{"compound": "rhombohedral PbCs₄Br₆", "method": "PBEsol", "remark": "the highest of several in any direction", "zone-centre longitudinal optic mode frequency [1/cm]": 128}
{"compound": "scheelite-type MoSrO₄", "system": "geometry optimized with r2SCAN", "method": "QSGW", "theoretical Eg (direct) [eV]": 7.34}
{"compound": "alpha-Bi₂Mg₃", "method": "r²SCAN, corrected for spin-orbit coupling", "enthalpy of formation [eV atom⁻¹]": -0.29, "experimental value": "formation enthalpy = -126.8 kJ/mol, or -0.2628 eV/atom"}
{"compound": "CePO₄", "space_group": "P2₁/c, #14", "method": "PBEsol", "incompressibility [GPa]": 115, "experimental value": "bulk modulus = 121 GPa (polycrystal)"}
{"compound": "pyrite-type RhSe₂", "method": "PBE", "enthalpy of formation [eV atom⁻¹]": -0.40}
{"compound": "inverse Heusler CoFe₂Si", "space_group": "F4̄3m, #216", "method": "r²SCANh", "local spin moment on Fe [μ_B]": 2.96, "local spin moment on Co [μ_B]": 1.42}
{"compound": "GaTb₄SbS₉", "space_group": "Aea2, #41", "method": "vdW-DF3-opt2", "enthalpy of formation [eV atom⁻¹]": -1.67}
{"compound": "spinel ZnFe2O4", "space_group": "Fd-3m", "method": "PBE", "enthalpy of formation [eV atom⁻¹]": -1.25, "experimental value": "formation enthalpy = -1171.6 kJ/mol (298 K)"}
{"compound": "KAsSe₂", "space_group": "Cc, #9", "method": "rev-vdW-DF2", "enthalpy of formation [eV atom⁻¹]": -0.61}
{"compound": "zinc-blende CuBr", "method": "revTPSS", "remark": "without LO-TO splitting", "highest-frequency Γ mode without LO–TO splitting [1/cm]": 128, "experimental value": "highest zone-centre phonon = 135 cm⁻¹ (77 K, inelastic neutron scattering)"}
{"compound": "Heusler SnVNi₂", "space_group": "Fm3̄m, #225", "method": "rVV10", "enthalpy of formation [eV atom⁻¹]": -0.07}
{"compound": "Zn2MoO4(SeO3)", "space_group": "P21", "system": "on the r2SCAN structure", "method": "QSGW with the vertex", "theoretical Eg (direct) [eV]": 7.03}
{"compound": "iron pyrite (FeS₂)", "method": "PBE", "a-axis length [Å]": 5.404, "experimental value": "a = 5.38 Å (pyrite)"}
{"compound": "Hg₆Cs₂S₇", "space_group": "P4₂nm, #102", "method": "PBEsol", "enthalpy of formation [eV atom⁻¹]": -0.46}
{"compound": "monoclinic GeP", "method": "vdW-DF-cx", "a-axis length [Å]": 14.620, "unit-cell parameter b [Å]": 3.672, "cell parameter along the c axis [Å]": 9.042, "interaxial angle β [degrees]": 98.15, "experimental value": "a = 15.14, b = 3.638, c = 9.19 Å (on the paper's own axes)"}
{"compound": "InKS₂", "space_group": "C2/c, #15", "method": "HSE06", "theoretical Eg (direct) [eV]": 3.22}